Simulation summary

Zr3RhS6 (No. 148) was studied in r2SCAN, where its incompressibility equals 74 GPa.
Within r2SCAN, β-palladium monohydride is found to have an incompressibility of 188 GPa. Experiment gives PdH (Fm-3m) a bulk modulus of 159 GPa (X-ray diffraction to 100 GPa).
Within r2SCAN, Ti5AuN4 (No. 166) is found to have an incompressibility of 239 GPa.
Within r2SCAN, SrLa2ZrO6 (R3) is found to have an incompressibility of 110 GPa.
Within r2SCAN, Ba3Sr4Sn4 (Immm) is found to have an incompressibility of 26 GPa.
Within r2SCAN, Sc6Ge2SbSe3 (No. 12) is found to have an incompressibility of 78 GPa.
hexagonal Laves phase Al2Hf was studied in r2SCAN, where its incompressibility equals 128 GPa.
Within r2SCAN, Sn3Eu5H (No. 140) is found to have an incompressibility of 37 GPa.
titanium(III) oxybromide (No. 59) was studied in r2SCAN+U+rVV10, where its incompressibility equals 42 GPa. As measured, it has a bulk modulus of 33.7 GPa (orthorhombic layered oxyhalide, ambient-pressure phase, 300 K, synchrotron x-ray powder diffraction).
Within r2SCAN, TiCu6GeSe8 (No. 216) is found to have an incompressibility of 72 GPa.
Within r2SCAN+U+rVV10, W3CsCl9 (No. 147) is found to have an incompressibility of 17 GPa.
Within r2SCAN, Zn5Ti (No. 65) is found to have an incompressibility of 104 GPa.
Within r2SCAN, barium tetragermanate (No. 150) is found to have an incompressibility of 99 GPa.
SrCa2GaN (P4/mmm) was studied in r2SCAN+rVV10, where its incompressibility equals 51 GPa.
Within r2SCAN, LiYF4 (I41/a) is found to have an incompressibility of 87 GPa. Measurements on it find a bulk modulus of 81 GPa (Voigt average of ultrasonic elastic constants).
C9H14N4O (No. 2) was studied in r2SCAN+rVV10, where its incompressibility equals 14 GPa.